Calculated properties

crystal, space group, case, theory, remark, result, measured
MgZnO2, R-3m, +2% biaxial strain in the (0001) plane, DFT (PBEsol), -, calculated band gap Eg 2.43 eV, "MgZnO2 (alloy, P63mc): band gap = 4.5 eV (film)"
Pb4SnSe5, I4/mmm, -2% biaxial strain in the (001) plane, RPBE, -, average volume per atom 30.3 Å³ per atom, -
spinel MnFe2O4, -, -, PBE+U, -, average volume per atom 11.5 Å³ per atom, volume = 10.96 Å³/atom (diffraction)
SiO2, P6422, +3% biaxial strain in the (0001) plane, PET-OMat-S (machine-learned potential), without LO-TO splitting, ω_max(Γ) 1130 1/cm, "unstrained SiO2 (rutile (stishovite), P42/mnm): highest zone-centre phonon = 967 cm⁻¹ (Raman scattering)"
marcasite-type RuP2, Pnnm, -, GW (G0W0@PBE), -, calculated band gap Eg 0.92 eV, optical gap = 0.8 eV (298 K)
In2AlGaAs4, P3m1, at 3 GPa, DFT (PBEsol), -, change in cell volume -4.302 %, -
Ti2V2CN, C2/m, -, r2SCAN meta-GGA, -, ΔEf -0.96 eV/atom, -
Sc2LuAlO6, P-6m2, at 6 GPa, LAK, -, harmonic mean of the directional hole effective masses 1.316 m₀, -
tetragonal PbTiO3, -, "+2% biaxial strain in the (001) plane, other dimensions held", RPBE, -, calculated band gap Eg 1.84 eV, -
ordered YIn0.5Ga2.5, I4/mmm, on the lattice of Y2Al5In, DFT (PBEsol), -, calculated band gap Eg 0.00 eV, -
SrMgS2, P4/mmm, -, revTPSS, -, calculated direct band gap 1.829 eV, -
Pb6SnS7, R-3, -2% uniaxial strain along [11-20], PET-OMAD-S (machine-learned potential), -, strain energy 1.322 meV per atom; tension-positive uniaxial stress -0.829 GPa, -
In2GaAl3N6, Cm, -, HSE06@PBE, -, calculated band gap Eg 2.88 eV, -
IrCuAl2, P4/mmm, -, RPBE, -, density of electronic states g(E) within roughly 0.2 eV on either side of the Fermi level 0.282 states/eV per atom; average Fermi velocity 6.607 10⁵ m/s, -
Zn2SeTe, R3m, +1% uniaxial strain along [0001], DFT-LDA, -, strain energy 0.712 meV per atom; tension-positive uniaxial stress 0.941 GPa, -
L12 Ni3Ge, -, at 2 GPa, AM05, -, average Fermi velocity 1.629 10⁵ m/s, -
Sr2Ti2O3Se3, Cmmm, at 6 GPa, HSE06 hybrid DFT, "doubtful: the step to a band edge, which was taken from another method's bands, may not hold here", calculated band gap Eg 0.90 eV, -
PbTiBr6, R3, -, MS2, doubtful: it includes the strain energy of another functional's geometry, ΔEf -1.19 eV/atom, -
MgCdWGeO6, R3, -, PET-OMat-S (machine-learned potential), without LO-TO splitting, ω_max(Γ) 789 1/cm, -
V2FeSi, Fm-3m, -, PET-OMat-S (machine-learned potential), not the ground state, elastic stiffness c11 139.1 GPa; elastic stiffness c12 230.7 GPa; elastic stiffness c44 75.81 GPa, -
FeNiP2Br2, Pm, "-3.6% biaxial strain in the (001) plane, other dimensions held", PET-OMat-S (machine-learned potential), -, strain energy 20.92 meV per atom; mean in-plane normal stress in the tension-positive convention -5.535 GPa, -
HgZnTe2, R3m, -, PET-OMAD-S (machine-learned potential), -, average volume per atom 31.2 Å³ per atom, -
Fe3Co4Ni, Amm2, -, DFT (PBEsol), -, calculated band gap Eg 0.00 eV, -
Hg2ZnS2Se, Imm2, -, Stillinger-Weber (force field), without LO-TO splitting, ω_max(Γ) 418 1/cm, -
IrPt2NiSi4, Pm, -0.5% biaxial strain in the (010) plane, DFT (PBEsol), -, average volume per atom 13.9 Å³ per atom, -
SiC, P-6m2, -, PET-MAD-S 1.6 (machine-learned potential), -, total energy with respect to the R3m structure 1412 meV per atom, -
K2Sb2Al2O7, P-3m1, +3.6% shear strain between [1-100] and [0001], HSE06@PBE, -, calculated band gap Eg 4.46 eV, -
SnSiTe, P4/nmm, -, DFT (PBEsol), doubtful: it includes the strain energy of another functional's geometry, ΔEf 0.11 eV/atom, -
ordered W0.8Mo0.2C, Cm, -3% uniaxial strain along [010], r2SCAN meta-GGA, -, average volume per atom 10.3 Å³ per atom, -
NaLiVO2, Cm, -, MACE-MPA-0 (machine-learned potential), -, polycrystalline shear modulus in the Voigt-Reuss-Hill approximation 19.72 GPa; Hill Young's modulus EH 51.20 GPa; Voigt-Reuss-Hill Poisson ratio ν_VRH 0.299; longitudinal sound velocity vl (polycrystalline) 5.023 km/s; transverse elastic wave velocity in the polycrystal 2.692 km/s; θD^el 373.3 K, -
Al3V3N8, P-6, -, DFT (PBE), -, average volume per atom 12.8 Å³ per atom, -
SbFeNi2O6, R3, +2% biaxial strain in the (0001) plane, DFT (PBE), doubtful, net spin moment 0.50 Bohr magnetons per atom, -